thortveitite (Sc2Si2O7) [C2/m], +3% biaxial strain in the (100) plane; PET-OMat-S (machine-learned potential); volume per atom 12.2 Å³/atom; vs observed: unstrained Sc2Si2O7 (C2/m): volume 11.47 Å³/atom (diffraction)